Calculated properties

We ran r2SCAN on hexagonal Ba3WN3 (P6_3/m, No. 176) and found that its volume is 24.6 Å³/atom. When the (102) monoclinic CaW3O9 surface (P2_1/m, No. 11) is calculated with r2SCAN, the surface energy is 1.04 J/m2. We ran r²SCAN+rVV10 on monoclinic Ti4NbTe8 (Cm, No. 8) and found that its volume is 25.9 Å³/atom. We ran the relaxation of a second structure type (r²SCAN) on delafossite CuInO2 and found that its calculated change of the functional's gap to the chalcopyrite form is -0.68 eV and its change of volume to the chalcopyrite form is 1.1 %. We ran r2SCAN on monoclinic Sr2CuSi (P2_1/m, No. 11) and found that its density is 3.80 g/cm³, its energy above competing phases is 53 meV/atom, its cohesive energy is 3.34 eV/atom and its states at Fermi level is 0.34 per eV per atom. When tetragonal Hf2ZrSi2 (P4/mbm, No. 127) is calculated with r2SCAN, the calculated band gap is 0.00 eV. When orthorhombic Al5P3Se3 (Pmm2, No. 25) is calculated with r²SCAN+rVV10, the density is 3.15 g/cm³, the energy above competing phases is 6 meV/atom and the cohesive energy is 4.25 eV/atom. We ran r2SCAN on the (331) surface of Lu2Sn2O7 (Fd-3m) (remark: may be polar) and found that its surface energy is 1.52 J/m2. We ran r²SCAN+rVV10 on cubic Rb2GeBr6 (Fm-3m, No. 225) and found that its formation energy is -1.26 eV/atom. When trigonal Li2CaO2 (P-3m1, No. 164) is calculated with r²SCAN+rVV10, the net magnetic moment is 0.00 μB/atom. When K2Cu(SeO4)2·6H2O (P21/c) is calculated with r²SCAN+U+rVV10, the calculated least direct gap is 2.70 eV. We ran r2SCAN on the (100) tetragonal Na2BaSiS4 surface (I-42m, No. 121) and found that its surface energy is 0.43 J/m2. We ran the RPA on formation and cohesion (on r²SCAN's orbitals) on γ′-TaCo3 and found that its cohesive energy by the RPA is 5.30 eV per atom. When cubic RbSrCl3 (Pm-3m, No. 221) is calculated with r²SCAN+rVV10, the formation energy is -2.60 eV/atom. We ran r²SCAN+rVV10 on tetragonal LiGdCl4 (I4_1/a, No. 88) (remark: the magnetic order is undecided) and found that its largest atomic moment is 6.97 μB, its magnetisation is 0.60 T and its lead of parallel spins over the best other order is 0.0 meV per magnetic atom. When the (112) orthorhombic CaAu2Cd5 surface (Immm, No. 71) is calculated with r2SCAN, the work function is 3.81 eV. We ran r²SCAN+U on monoclinic BaCuB2O5 (C2, No. 5) and found that its volume is 13.2 Å³/atom. In experiments on BaCuB2O5 (C2), the volume is 13.04 Å³/atom (diffraction). We ran PBEsol on the (411) surface of Ti4Ni4Ge7 (I4/mmm) (no spin) and found that its surface energy is 1.72 J/m2. When Ti4CuO2 (Cmcm) is calculated with r2SCAN, the shear modulus is 95 GPa and the Young's modulus is 245 GPa. When Sr2AuSb (Fm-3m) is calculated with r2SCAN, the formation energy is -1.07 eV/atom. We ran HSE06 with spin-orbit coupling on BaAg6As2 (P4/mmm) and found that its calculated band gap is 0.00 eV. We ran r2SCAN on the (111) half-Heusler ZrIrSb surface (remark: may be polar) and found that its surface energy is 1.79 J/m2. When FeIr4 (I4/m) is calculated with r2SCAN, the formation energy is -0.08 eV/atom. We ran r2SCAN on the (101) surface of Sc6Ni2Rh (Immm) (no spin) and found that its work function is 3.57 eV. We ran the RPA on the volume (on r²SCAN's orbitals) on tetragonal Nb2CrB2 (P4/mbm, No. 127) and found that its volume by the RPA is 11.43 Å³ per atom. We ran r²SCAN+rVV10 on tetragonal HgIn2Se4 (I-4, No. 82) and found that its volume is 28.6 Å³/atom. Experiment gives HgIn2Se4 (I-4) a volume of 28.00 Å³/atom (diffraction). When double perovskite Sr2AlNbO6 is calculated with r2SCAN, the density is 5.50 g/cm³, the energy above competing phases is -47 meV/atom and the cohesive energy is 6.36 eV/atom. We ran r²SCAN+U on Li4Mn3O8 (C2/m) and found that its bulk modulus is 115 GPa. We ran r2SCAN on orthorhombic Nb4O5 (Cmmm, No. 65) and found that its volume is 12.3 Å³/atom. As measured, Nb4O5 (P42/nmc) has a volume of 11.83 Å³/atom (diffraction). When triclinic CuZnW2O8 (P-1, No. 2) is calculated with r²SCAN+U, the bulk modulus is 141 GPa. When Mn3SnN antiperovskite is calculated with r2SCAN, the volume is 13.7 Å³/atom. We ran r2SCAN on B1 NaH and found that its energy to give off H2 is 1.15 eV per molecule and its mass that the first step gives off as H2 is 4.20 %.